PBE+D3 run on Na2CuF4 in P21/c, (100) plane strained biaxially by +1.5% (remark: doubtful) finished: harmonic average of the effective mass of holes over crystal directions = 9.076 m0
MACE-MPA-0 (machine-learned potential) run on Ti3V2CN4 in R-3m finished: frequency of the lowest Γ-point optical mode (negative values denote imaginary frequencies) = 96.25 cm-1
PBEsol run on InScGaAlO6 in R3, +1.5% uniaxial strain along [0001] finished: length of lattice vector a = 5.109 Å, unit-cell parameter c = 14.16 Å, volumetric mass density = 5.484 g/cc, average nearest-neighbor distance ⟨d_NN⟩ = 1.957 Å, shortest Ga nearest-neighbour distance = 1.960 Å, longest Ga–X distance (X = first-shell neighbor) = 2.070 Å
r2SCAN+D3(BJ) run on TiBr4 in C2/c, -2.4% biaxial strain in the (001) plane finished: harmonic average of the effective mass of holes over crystal directions = 0.906 m0, strain energy per atom = 3.569 meV/atom, average in-plane stress (tensile positive) = -0.754 GPa
PBE run on Cu2PtNi in Cmmm finished: V/N = 12.8 Å³/atom
GW (G₀W₀@PBE) run on rock-salt LiCl, -0.8% [001] uniaxial strain finished: calculated band gap = 9.09 eV; vs experiment: unstrained LiCl (NaCl structure, Fm-3m): band gap = 9.4 eV
PET-OMAD-S+D3(BJ) (machine-learned potential) run on InTe in C2/m (remark: doubtful: it relaxed to a cell whose proportions differ from the given one's by over 8%) finished: V/N = 27.6 Å³/atom; vs experiment: InTe (Fm-3m): volume = 29.22 Å³/atom (diffraction)
r2SCAN+rVV10 run on L10 FePd in P4/mmm, spins alternating (001) planes finished: calculated band gap = 0.00 eV